Computed values

Compound, Symmetry, System, Theory, Remark, Result, expt.
PbCdI4, P4/mmm, -, LDA, -, softest optical mode frequency at q = 0 (negative if unstable) -75.96 1/cm, -
BaPbOS, "R3m, No. 160", under uniaxial strain of +1% in the [0001] direction, MACE-MPA-0 (machine-learned potential), -, cell volume per atom 25.1 Å³/atom, -
Sr2RuZrO6, "P4/mmm, No. 123", -, MACE-MPA-0 (machine-learned potential), without LO-TO splitting, ω_max(Γ) 713 1/cm, -
Y4Sb2O, "I4/mmm, No. 139", -, MACE-MPA-0 (machine-learned potential), -, incompressibility 77 GPa, -
InGaAlN3, "P3m1, No. 156", "+1.5% equibiaxial strain in (0001), other strain components zero", PBE, -, calculated electronic band gap 0.68 eV, -
Ga2S3 (gallium(III) sulfide), "R-3c, No. 167", "+3.6% equibiaxial strain in (0001), other strain components zero", PBE, -, energy relative to the unstrained structure 27.86 meV per atom; mean in-plane stress (negative in compression) 6.282 GPa, -
KFeCr2O8, C2/m, +1% biaxial strain in the (001) plane, PBE, -, cell volume per atom 16.3 Å³/atom, -
Pb2HfZrO6, "P4/mmm, No. 123", -, r²SCAN, -, calculated electronic band gap 2.81 eV, -
ZnCdCu2F8, "I422, No. 97", -, r2SCANh, -, net magnetic moment μ 0.17 μ_B/atom, -
CaZn3O4, "Amm2, No. 38", -, SevenNet-l3i5 (machine-learned potential), -, cell volume per atom 14.3 Å³/atom, -
RuRhAl2, "P4/mmm, No. 123", -, LDA, -, cell volume per atom 12.9 Å³/atom, -
NdOBr, Cmme, -, HSE06, -, calculated electronic band gap 4.51 eV, -
Ta2NbN3, "P-62m, No. 189", -, PBEsol, -, a 5.187 angstrom; lattice parameter c 5.793 angstrom; crystallographic density D_x 12.22 g/cm^3; average nearest-neighbour interatomic distance 2.075 angstrom; shortest Ta–neighbor distance in the first coordination shell 2.034 angstrom; longest Ta–neighbour distance in the first coordination sphere 2.151 angstrom, -
γ-Zn3P2O8, P21/c, -, MACE-MPA-0 (machine-learned potential), -, cell volume per atom 12.9 Å³/atom, Zn3P2O8 (C2/c): volume = 12.80 Å³/atom (diffraction)
TaNbAsP, "Pc, No. 7", "(010) biaxial strain, ε = -1.6%", PBE, -, calculated electronic band gap 0.00 eV, -
MnPd6Ni5, P4/mmm, -, vdW-DF-cx, -, D(E) averaged from about 0.4 eV below to about 0.4 eV above E_F 1.402 states/eV per atom; near-E_F spin polarization -58.56 %; maximum spin magnetic moment on a single atom 3.928 μ_B, -
Ba2ZrSnO6, "Fm-3m, No. 225", at 1.5 GPa, MACE-MPA-0 (machine-learned potential), -, cell volume per atom 14.8 Å³/atom, -
bct tin, "I4/mmm, No. 139", -, SevenNet-0 (machine-learned potential), doubtful: it relaxed to a cell whose proportions differ from the given one's by over 8%, Hill shear modulus 3.89 GPa; Young's modulus (Voigt–Reuss–Hill average) 11.37 GPa; Poisson's ratio (Voigt–Reuss–Hill average) 0.461; longitudinal wave speed c_L in a polycrystal 2.752 km s⁻¹; transverse wave speed c_T in a polycrystalline solid 0.743 km s⁻¹; θ_D from elastic constants 83.17 K, "Sn (I41/amd): shear modulus = 18 GPa, Young's modulus = 49.9 GPa (cast), longitudinal speed of sound = 3380 m/s (293 K), transverse speed of sound = 1.67 km/s (polycrystal, 295 K); Sn (beta (white tin), I41/amd): Poisson's ratio = 0.33; Sn (phase not stated): Debye temperature = 200 K (low-temperature limit)"
Tl2Ga2SSe3, "P3m1, No. 156", -, SCAN, doubtful: it includes the strain energy of another functional's geometry, formation energy -0.38 eV per atom, -
LuSr2VO6, "P4/mmm, No. 123", -, PET-MAD-S 1.6 (machine-learned potential), -, cell volume per atom 13.1 Å³/atom, -
LaBiAl2O6, R32, -, PBE+D4, -, electron effective mass 0.32 m_e, -
SrPbO3, I4/mcm, -, HSE06@PBE, -, calculated smallest valence-to-conduction band gap at the same k-point 0.701 eV, SrPbO3 (Pnma): band gap = 1.76 eV (optical)
Pb2TiSnO6, "P4/mmm, No. 123", -, HSE06, -, calculated electronic band gap 3.08 eV, -
FeSb2 (iron diantimonide), "Pnnm, No. 58", -, PBEsol, doubtful, D(E) averaged from about 0.2 eV below to about 0.2 eV above E_F 0.457 states/eV per atom, -